Calculated properties

We ran DFT-PBEsol on Na₄UO₅ (sodium uranium oxide) (I4/m) (+0.75% uniaxial strain along [001]) and found that its cell volume per atom is 13.1 Å³/atom.
We ran DFT (r2SCAN) on NaLiBeGeSe₄ (I-4) (-1% uniaxial strain along [001]) and found that its cell volume per atom is 23.0 Å³/atom.
We ran DFT-PBEsol on ZrTi2GeO8 (Cm) (at 2.5 GPa) and found that its cell volume per atom is 11.7 Å³/atom.
When Sn₃GeTe₄ (P2/c) is calculated with MACE-MPA-0 (machine-learned potential), the cell volume per atom is 31.3 Å³/atom.
We ran DFT (r2SCAN) on NiCuPTe₂ (Cmc2₁) and found that its cell volume per atom is 20.1 Å³/atom.
We ran DFT (LDA) on Bi₂STe₂ (Cm) and found that its cell volume per atom is 29.4 Å³/atom. As measured, Bi2STe2 (R-3m) has a volume of 32.29 Å³/atom (diffraction).
When Ba₂UCuO₆ (barium uranium copper oxide) (I4/mmm) is calculated with DFT-PBEsol, the cell volume per atom is 14.5 Å³/atom.
We ran SevenNet-l3i5 (machine-learned potential) on AgAlSTe (P1) (P1 order with 58% unlike pairs) and found that its cell volume per atom is 26.3 Å³/atom.
When LaPtSnSi (lanthanum platinum tin silicide) (Cmcm) is calculated with DFT (r2SCAN), the cell volume per atom is 22.6 Å³/atom.
We ran DFT-PBEsol on Ti6Al2C (Fm-3m) and found that its cell volume per atom is 15.1 Å³/atom.
We ran DFT-PBEsol on NaCuCdS₂ (sodium copper cadmium sulfide) (P3m1) and found that its cell volume per atom is 19.6 Å³/atom.
We ran PET-OMat-S (machine-learned potential) on Mg₄NiRhCo₂Sb₄ (I222) and found that its cell volume per atom is 18.9 Å³/atom.
When HfTiO₄ (hafnium titanium oxide) (I-4m2) is calculated with hybrid DFT (HSE06) (remark: doubtful: two programs disagree under PBEsol), the cell volume per atom is 12.6 Å³/atom.
We ran DFT-PBEsol on MgSc2S4 (Fd-3m) (-1.5% uniaxial strain along [001]) and found that its cell volume per atom is 21.1 Å³/atom. Measurements on unstrained MgSc2S4 (Fd-3m) find a volume of 21.43 Å³/atom (diffraction).
We ran PET-OMat-S+D3(BJ) (machine-learned potential) on Ge2H6O2S (Cmcm) (-0.75% uniaxial strain along [010]) and found that its cell volume per atom is 13.7 Å³/atom.
When Ba₃SrGe₂O₈ (Amm2) is calculated with rigid-ion Morse (force field), the cell volume per atom is 14.3 Å³/atom.
We ran GFN1-xTB (tight binding) on Ti₂V₂C₃ (titanium vanadium carbide) (R3m) (at 6 GPa) and found that its cell volume per atom is 9.7 Å³/atom.
When Ni2In-type CaH₂ (started as Cmcm) is calculated with SevenNet-l3i5 (machine-learned potential), the cell volume per atom is 11.2 Å³/atom. Experimentally, CaH2 (Pnma) has a volume of 12.25 Å³/atom (150 K, diffraction).
We ran r2SCAN+D3(BJ) on NaHS (Cmme) and found that its cell volume per atom is 18.2 Å³/atom.
When C8H10N2 (P21/c) is calculated with r2SCAN+D3(BJ), the cell volume per atom is 8.6 Å³/atom. Experimentally, it has a volume of 9.35 Å³/atom (295 K, diffraction).
We ran DFT-PBEsol on Sc₂ZrNiCu₂Ga₃ (Cm) and found that its cell volume per atom is 15.6 Å³/atom.
We ran DFT (r2SCAN) on VW₄Ge₃ (vanadium tungsten germanide) (I4/mcm) and found that its cell volume per atom is 14.8 Å³/atom.
When the Nb-W-Ga compound Nb₃W₃Ga₂ (R32) (+0.5% biaxial strain in the (11-20) plane) is calculated with DFT (r2SCAN), the cell volume per atom is 16.3 Å³/atom.
When Fe₃Sn₂Ge (iron tin germanide) (P6/mmm) (spins parallel) is calculated with DFT (LDA), the cell volume per atom is 15.8 Å³/atom.
When CsKUBr₆ (cesium potassium uranium bromide) (F-43m) is calculated with DFT-PBEsol, the cell volume per atom is 35.8 Å³/atom.
We ran r2SCAN+rVV10 on BiCrCl₆ (bismuth chromium chloride) (C2) and found that its cell volume per atom is 26.6 Å³/atom.
We ran MACE-MPA-0 (machine-learned potential) on Sn₃GaN (tin gallium nitride) (Cmcm) (remark: doubtful: it relaxed to a cell whose proportions differ from the given one's by over 8%) and found that its cell volume per atom is 21.4 Å³/atom.
When the Sr-Zn-Al compound Sr₆ZnAl (Pmmm) is calculated with DFT-PBEsol, the cell volume per atom is 40.0 Å³/atom.
We ran rev-vdW-DF2 on HgI (mercury iodide) (I4/mmm) and found that its cell volume per atom is 35.6 Å³/atom. Measurements on it find a volume of 34.92 Å³/atom (150 K, diffraction).
We ran DFT (r2SCAN) on the Ti-Co-Sn compound TiCo₂Sn (P4/mmm) and found that its cell volume per atom is 14.3 Å³/atom. Measurements on TiCo2Sn (Fm-3m) find a volume of 13.96 Å³/atom (diffraction).
When Cr3W6Re2 (C2/m) is calculated with PET-OMat-S (machine-learned potential), the cell volume per atom is 14.9 Å³/atom.
We ran PBEsol+U on SnGeO₄ (Cm) and found that its cell volume per atom is 12.8 Å³/atom.